Comparing methods with experiment: Debye temperature

wurtzite BeO: calculated: MS2 1277 K; GGA-PBE 1237 K; GGA-PBEsol 1237 K; LDA 1264 K; PBE0 1283 K; r²SCAN 1276 K; r2SCAN0 1311 K; HSE06 1283 K | experiment: 1261.8 K (wurtzite, 298 K, from elastic constants, Hill average of single-crystal constants, ultrasonic pulse); 1173 K (approximate)
β-FeSi2: calculated: LAK 770 K; OFR2 750 K; HSEsol 794 K; r²SCAN 769 K; GGA-PBEsol 742 K; LDA 752 K; HSE06 779 K; GGA-PBE 722 K | experiment: 618 K (β, powder, 300 to 850 K, from temperature dependence of Mössbauer absorption area, Mössbauer f-factor); 640 K (β); 630 K (0 K, calorimetric, heat capacity); 613 K (calorimetric)
ThBe13 (Fm-3c): calculated: r²SCAN 837 K | experiment: 618 K (from the heat capacity)
UCoSn (P-62m): calculated: r²SCAN 271 K | experiment: 194 K (Fe2P type)
MnP-type PdGe (Pnma): calculated: HSE06 309.6 K; r²SCAN 314 K; GGA-PBEsol 311.9 K; PET-OMAD-S (machine-learned potential) 293.8 K; optB88-vdW 287.4 K | experiment: 299 K (orthorhombic MnP-type, ceramic, calorimetric, low-temperature specific heat fit below 6 K)
Zr2Ir (I4/mcm): calculated: r²SCAN 224 K | experiment: 209 K (tetragonal CuAl2 type, calorimetric, low-temperature specific heat)
clathrate-II CsNa2Si17: calculated: r²SCAN 565 K | experiment: 416 K (type-II clathrate, single crystal, single-crystal X-ray diffraction)
Cs2S2O6 (P63mc): calculated: r²SCAN 187 K | experiment: 180.2 K (hexagonal, 293 K, from elastic constants, Hill average of room-temperature constants)
hcp Mg (P63/mmc): calculated: BLYP 368.6 K; MEAM (force field) 383.4 K; LDA 398.3 K; PET-OMAD-S (machine-learned potential) 388 K; GGA-PBE 384.5 K; vdW-DF2 385.1 K; r²SCAN 415.6 K; GGA-PBEsol 393.6 K | experiment: 400 K (compiled low-temperature limit); 405 K (0 K, calorimetric, low-temperature heat capacity); 330 K (hexagonal)
A15 V3Sn: calculated: GGA-PBEsol 156 K | experiment: 360 K (A15); 347 K (A15)
Rh3Bi2Se2 (C2/m): calculated: r²SCAN 196 K | experiment: 194 K (polycrystal, calorimetric, relaxation calorimetry)
A15 Nb3Ga (Pm-3n): calculated: r²SCAN 281 K | experiment: 262 K (A15, from data above Tc); 280 K (A15, low-temperature limit)
orthorhombic Sb2Se3: calculated: r2SCAN+D4 159 K; r²SCAN 137 K; PBE0 141 K; vdW-DF-cx 176 K; LDA 180 K; vdW-DF3-opt2 166 K; GGA-PBEsol 163 K; optB88-vdW 146 K | experiment: 240 K (orthorhombic); 177.1 K (calorimetric, PPMS relaxation calorimetry)
NaBrO3 (P213): calculated: HSE06 302 K; GGA-PBEsol 308 K; GGA-PBE 286 K; AM05 286 K; r²SCAN 318 K; r2SCAN+rVV10 329 K; PBE0 303 K; LDA 346 K | experiment: 300 K (300 K, from elastic constants, Hill average from single-crystal elastic constants, ultrasonic pulse); 217 K (from elastic constants, BrO3 counted as one unit)
RbF (Fm-3m): calculated: MACE-MPA-0+D3(BJ) (machine-learned potential) 219.9 K; LDA 240.6 K; SCAN 229 K; PBE+D4 222.7 K | experiment: 212 K (NaCl structure, 298 K, from elastic constants)
Ir2Ga9 (Pc): calculated: r²SCAN 332 K | experiment: 325 K (Rh2Ga9 type)